gray tin (tin) by r2SCAN+D3 (remark: without LO-TO splitting) => highest zone-center phonon frequency 192 cm-1; vs lab value: Sn (diamond cubic (alpha-Sn), Fd-3m): highest zone-centre phonon = 198 cm⁻¹ (film, 300 K, Raman spectroscopy)